First-principles data

Task: estimate the PBE result for the yttrium tantalum niobium oxide Y₂TaNbO₈ [C2].
Answer: unit-cell edge length a 7.069 Å, unit-cell edge length b 11.08 Å and unit-cell parameter c 5.105 Å

Task: estimate the PBE+D3(BJ) result for the point defect P_{S} (site 1 of 4) in tantalum molybdenum sulfide TaMoS₄ [P-3m1] (1 out of 24).
Answer: unit-cell edge length a 3.228 Å, unit-cell parameter c 23.92 Å, average bond length at the dopant site (3 nearest neighbors) 2.456 Å and per-atom volume change ΔV/V0 -0.218 %

Task: estimate the PBE+D3(BJ) result for ordered PtSe₁.₅Te₀.₅ [P-3m1].
Answer: unit-cell edge length a 3.848 Å and unit-cell parameter c 19.42 Å

Task: estimate the r2SCAN result for I substituting for S (site 5 of 6) in BeHg3Zn2S6 [Cm] (16.7% I).
Answer: unit-cell edge length a 22.56 Å, unit-cell edge length b 3.923 Å, unit-cell parameter c 7.154 Å, average bond length at the dopant site (4 nearest neighbors) 2.999 Å and per-atom volume change ΔV/V0 9.824 %

Task: estimate the PBEsol result for an ultrathin sheet of zirconium sulfide ZrS₂.
Answer: unit-cell edge length a 3.633 Å and thickness between the outermost atoms 2.900 Å

Task: estimate the PBEsol result for SnC [P63mc].
Answer: unit-cell edge length a 3.558 Å and unit-cell parameter c 23.25 Å

Task: estimate the LDA result for the point defect Ga_{Ge} (next to 3 Ge and 1 Si) in Ge₂Si [Pmn2₁] (1 out of 16).
Answer: unit-cell edge length a 3.925 Å, unit-cell edge length b 11.80 Å, unit-cell parameter c 5.540 Å, average bond length at the dopant site (4 nearest neighbors) 2.400 Å and per-atom volume change ΔV/V0 0.144 %

Q: What does PBEsol give for β-FeB?
A: The unit-cell edge length a is 5.349 Å, the unit-cell edge length b is 2.942 Å, the unit-cell parameter c is 3.969 Å, the mass density is 7.088 g/cm^3, the mean NN distance is 1.958 Å and the minimum interatomic distance is 1.792 Å.
Measurements on FeB (Pnma) find a = 5.493 Å (polycrystal, XRD, on the paper's own axes) and a density of 6.75 g/cm³.

Q: What does r2SCAN give for the point defect Hf_{Zr} in zirconium titanium nitride ZrTi₂N₃ [P-3m1] (1 out of 4)?
A: The unit-cell edge length a is 3.088 Å, the unit-cell parameter c is 7.519 Å, the average bond length at the dopant site (6 nearest neighbors) is 2.215 Å and the per-atom volume change ΔV/V0 is -0.323 %.

Q: What does r2SCAN give for HfRh3 [Pm-3m]?
A: The unit-cell edge length a is 3.915 Å.
When HfRh3 (Pm-3m) is measured, a = 3.916 Å (Cu3Au type).

Task: estimate the PBE+D3(BJ) result for Bi substituting for Se in β-InSe [P63/mmc] (1 in 16).
Answer: unit-cell edge length a 4.034 Å and per-atom volume change ΔV/V0 1.514 %

Task: estimate the PBEsol result for the strontium titanium oxide SrTiO₃ [P4/mbm].
Answer: unit-cell edge length a 5.509 Å and unit-cell parameter c 3.896 Å

Task: estimate the PBEsol result for a (10-10) film of Zr (about 11 Å thick).
Answer: unit-cell edge length a 3.178 Å, unit-cell edge length b 5.116 Å, mean NN distance 3.108 Å and thickness between the outermost atoms 8.973 Å

Q: What does PBE give for the hafnium boride HfB₂ [Cmmm]?
A: The unit-cell edge length a is 3.147 Å, the unit-cell edge length b is 5.452 Å, the unit-cell parameter c is 3.495 Å, the mass density is 11.09 g/cm^3, the mean NN distance is 2.051 Å and the average distance from Hf to its 12 nearest neighbors is 2.521 Å.
Experiment gives HfB2 (AlB2 type, P6/mmm) a density of 11.2 g/cm³ (X-ray density).

Task: estimate the PBE+D3(BJ) result for the indium sulfide InS [R3m].
Answer: unit-cell edge length a 3.879 Å and unit-cell parameter c 24.09 Å

Task: estimate the r2SCAN result for the point defect P_{C} (site 4 of 5) in aluminum hafnium zirconium carbide Al₄HfZrC₅ [R3m] (1 out of 15).
Answer: unit-cell edge length a 3.357 Å, unit-cell parameter c 41.63 Å, average bond length at the dopant site (5 nearest neighbors) 2.288 Å and per-atom volume change ΔV/V0 3.563 %